{"formula": "Al4NPAs2", "sg": "P-42m", "xc": "DFT-PBEsol", "average volume per atom [Å3/atom]": 18}
{"formula": "BaYF5", "sg": "P4/mmm", "xc": "DFT (LDA)", "average ε∞": 2.713, "directionally averaged long-wavelength refractive index": 1.647, "Δn (ne − no)": -0.025}
{"formula": "ZnTiTeO6", "sg": "P312", "xc": "DFT-r2SCAN", "density [g/cm³]": 5.586, "average nearest-neighbor distance ⟨dNN⟩ [Å]": 1.957, "cell length a [Å]": 5.079, "c [Å]": 4.483, "mean bond length between the Zn site and its 6 nearest neighbours [Å]": 2.164}
{"formula": "CaRuGa2", "sg": "P4/mmm", "xc": "DFT-PBEsol", "heat of formation [eV/atom]": -0.4}
{"formula": "MgTiAuZn", "sg": "F-43m", "xc": "PET-OMat-S (machine-learned potential)", "heat of formation [eV/atom]": -0.3}
{"formula": "Ga3As2Sb", "sg": "P3m1", "xc": "DFT-r2SCAN", "wavenumber of the lowest-lying optical phonon at the Brillouin zone centre (negative if imaginary) [1/cm]": 48.68, "lattice thermal conductivity at 300 K, averaged over x, y and z [W/m·K]": 24.64, "lattice thermal conductivity κ⊥ (normal to c) at 300 K [W/m·K]": 26.51, "lattice thermal conductivity κL along c at 300 K [W/m·K]": 20.91, "orientation-averaged phonon thermal conductivity at 300 K for isotopically pure material [W/m·K]": 25.24}
{"formula": "lead metastannate", "sg": "R-3", "xc": "DFT-PBEsol", "remark": "doubtful: two programs disagree under PBEsol", "lattice thermal conductivity κL along c at 300 K [W/m·K]": 1.154}
{"formula": "calcium metavanadate", "sg": "C2/m", "case": "-4.5% biaxial strain in the (001) plane", "xc": "DFT-r2SCAN", "remark": "doubtful: two programs disagree under PBEsol", "cell length a [Å]": 9.654, "measured": "CaV2O6 (C2/m): a = 10.049, b = 3.671, c = 7.033 Å (powder XRD, on the paper's own axes)"}
{"formula": "Li4OI2", "sg": "I4/mmm", "case": "on the lattice of Li4OBr2", "xc": "DD-r2SCANH", "theoretical smallest valence-to-conduction band gap at the same k-point [eV]": 6.793}
{"formula": "TaRu3", "sg": "P63/mmc", "xc": "DFT-PBEsol", "theoretical energy band gap [eV]": 0.0}
{"formula": "Pd5Sn", "sg": "C2/m", "case": "+1.5% biaxial strain in the (010) plane", "xc": "DFT-HSE06", "average volume per atom [Å3/atom]": 16}
{"formula": "Zn4SSe2Te", "sg": "R3m", "xc": "AM05", "average volume per atom [Å3/atom]": 23}
{"formula": "SrCa2O3", "sg": "P-3m1", "xc": "MACE-MPA-0+D3(BJ) (machine-learned potential)", "remark": "without LO-TO splitting", "highest Γ-point phonon frequency [1/cm]": 493}
{"formula": "KNaCdTe2", "sg": "I-4m2", "xc": "WC", "K0 [GPa]": 19}
{"formula": "PdAl", "sg": "P213", "case": "+1.5% shear strain between [110] and [001]", "xc": "DFT-PBEsol", "mean density of states in a window of roughly ±0.2 eV centred on EF [states/eV per atom]": 0.265, "strain energy Es [meV per atom]": 0.718, "τ [GPa]": 1.085}
{"formula": "Cd6Te5Se", "sg": "Cm", "case": "+1.5% biaxial strain in the (010) plane", "xc": "DFT-HSE06", "theoretical energy band gap [eV]": 1.2}
{"formula": "AgMnInTe3", "sg": "P1", "case": "-1.5% biaxial strain in the (100) plane", "xc": "PBEsol+DMFT", "largest persistent d-electron local moment in the paramagnet [μ_B]": 4.791, "maximum equal-time d-shell moment [μ_B]": 4.814}
{"formula": "beta-tungsten monoboride", "sg": "Cmcm", "case": "-2.4% uniaxial strain along [010]", "xc": "r2SCAN-L", "theoretical energy band gap [eV]": 0.0, "measured": "unstrained WB (β, orthorhombic Bf CrB-type, Cmcm): band gap 0 eV (metallic, no gap)"}
{"formula": "PdAgO2", "sg": "P2/m", "xc": "PBEsol+DMFT", "largest persistent d-electron local moment in the paramagnet [μ_B]": 0.000, "maximum equal-time d-shell moment [μ_B]": 1.127}
{"formula": "Pb3SnO6", "sg": "R-3", "xc": "DFT-r2SCAN", "directionally averaged hole effective mass (harmonic mean) [mₑ]": 1.359}
{"formula": "HfZr5Ga3N3", "sg": "Cm", "xc": "DFT-PBEsol", "mean density of states in a window of roughly ±0.4 eV centred on EF [states/eV per atom]": 0.376}
{"formula": "HfZr4MoN6", "sg": "P3m1", "xc": "WC", "mean density of states in a window of roughly ±0.4 eV centred on EF [states/eV per atom]": 0.403}
{"formula": "In3GaP3Sb", "sg": "Pmm2", "xc": "SCAN0", "theoretical energy band gap [eV]": 1.4}
{"formula": "SnGe3", "sg": "R-3m", "case": "+3% uniaxial strain along [11-20]", "xc": "DFT-PBEsol", "average volume per atom [Å3/atom]": 26}
{"formula": "MgCu2SiS4", "sg": "I-42m", "xc": "ωB97X", "theoretical smallest valence-to-conduction band gap at the same k-point [eV]": 7.777, "measured": "MgCu2SiS4 (Pmn21): band gap 3.2 eV (powder, UV/Vis/NIR diffuse reflectance)"}
{"formula": "BaLa2Fe", "sg": "R3m", "xc": "DFT-PBEsol", "average volume per atom [Å3/atom]": 33}
{"formula": "Mn6InGaC2", "sg": "Fm-3m", "xc": "DFT-PBEsol", "mean density of states in a window of roughly ±0.4 eV centred on EF [states/eV per atom]": 0.905, "spin polarisation in the vicinity of the Fermi level [%]": -28.59, "modulus of rigidity (Hill average) [GPa]": 132.4, "polycrystalline Young's modulus (Hill) [GPa]": 333.4, "highest zone-center phonon frequency of the computed cell [1/cm]": 707.3, "largest atomic spin magnetic moment [μ_B]": 1.276}
{"formula": "rhombohedral aluminium carbide", "sg": "R-3m", "xc": "DFT (LDA)", "average volume per atom [Å3/atom]": 11, "measured": "volume 11.42 Å³/atom (diffraction)"}
{"formula": "D022 VNi3", "sg": "I4/mmm", "xc": "DFT-PBEsol", "remark": "without LO-TO splitting", "highest Γ-point phonon frequency [1/cm]": 279}
{"formula": "anti-CdI2-type Ti2O", "sg": "P-3m1", "xc": "DFT-HSE06", "mean density of states in a window of roughly ±0.2 eV centred on EF [states/eV per atom]": 0.243, "Fermi velocity averaged over the Fermi surface [10⁵ m/s]": 5.414}
{"formula": "zinc-blende cadmium(II) sulfide", "xc": "DFT-PBEsol", "heat of formation [eV/atom]": -0.6, "measured": "formation enthalpy -148 kJ/mol (give or take 0.022, at 298 K, by oxide melt solution calorimetry)"}
{"formula": "Hg6S2TeSe3", "sg": "P1", "xc": "r2SCAN+rVV10", "average volume per atom [Å3/atom]": 29}